DFT results

Ba2B6O9(OH)4 in P21 by PBE -> cell parameter a 6.938 Å, lattice constant b 8.795 Å, lattice constant c 8.594 Å, crystallographic angle β 100.98 deg
YbIn3 in Pm-3m by LAK -> cell parameter a 4.701 Å [experiment: a = 4.611 Å (diffraction)]
ilmenite NiTiO3 in R-3 by AM05 -> cell parameter a 5.000 Å, lattice constant c 13.565 Å [experiment: a = 5.031, c = 13.788 Å (ilmenite, 298 K)]
Ba3Sr2Ti5O15 in C2/m by revPBE+D3 -> cell parameter a 16.795 Å, lattice constant b 5.603 Å, lattice constant c 6.863 Å, crystallographic angle β 105.80 deg
marcasite-type FeSe2 in Pnnm by vdW-DF3-opt2 -> cell parameter a 4.783 Å, lattice constant b 5.752 Å, lattice constant c 3.573 Å [experiment: a = 4.801, b = 5.787, c = 3.586 Å (single crystal, on the paper's own axes)]
inverse Heusler Fe2CoSi in F-43m by r2SCANh -> cell parameter a 5.579 Å [experiment: a = 5.64 Å (polycrystal, 295 K, powder X-ray diffraction)]
Cs2Hg3S4 in Ibam by BEEF-vdW -> cell parameter a 6.493 Å, lattice constant b 12.131 Å, lattice constant c 14.842 Å [experiment: a = 6.278, b = 11.601, c = 14.431 Å (293 K, diffraction, on the paper's own axes)]
β-brass (CuZn) by MS2 -> cell parameter a 2.901 Å [experiment: a = 2.95 Å (β' (β-brass), CsCl type, 298 K)]
V2C in Pbcn by r2SCAN0 -> cell parameter a 4.427 Å, lattice constant b 5.775 Å, lattice constant c 4.918 Å [experiment: a = 4.57, b = 5.742, c = 5.026 Å (diffraction, on the paper's own axes)]
LuFe2O4 in R-3m by BLYP -> cell parameter a 3.452 Å, lattice constant c 25.799 Å [experiment: a = 3.433, c = 25.227 Å (rhombohedral layered LuFe2O4, ceramic, hexagonal setting, X-ray diffraction)]
Na2Zn3(SeO3)4 in C2/c by rev-vdW-DF2 -> cell parameter a 12.172 Å, lattice constant b 6.691 Å, lattice constant c 14.764 Å, crystallographic angle β 90.53 deg
MoI2 in Cmce by r2SCAN+D4 -> cell parameter a 16.038 Å, lattice constant b 12.684 Å, lattice constant c 12.678 Å [experiment: a = 15.803, b = 12.562, c = 12.562 Å (diffraction, on the paper's own axes)]
Td-WTe2 by r2SCAN0 -> cell parameter a 3.483 Å, lattice constant b 6.276 Å, lattice constant c 15.159 Å [experiment: a = 3.496, b = 6.282, c = 14.073 Å (orthorhombic Td, earlier experimental lattice parameter, on the paper's own axes)]
B2 MgAg by vdW-DF-cx -> cell parameter a 3.296 Å [experiment: a = 3.28 Å (diffraction)]
GdSi in Pnma by r2SCAN0 -> cell parameter a 7.927 Å, lattice constant b 3.895 Å, lattice constant c 5.773 Å [experiment: a = 7.973, b = 3.858, c = 5.753 Å (diffraction, on the paper's own axes)]
bixbyite In2O3 in Ia-3 by PBE+D3 -> cell parameter a 10.228 Å [experiment: a = 10.11 Å (cubic)]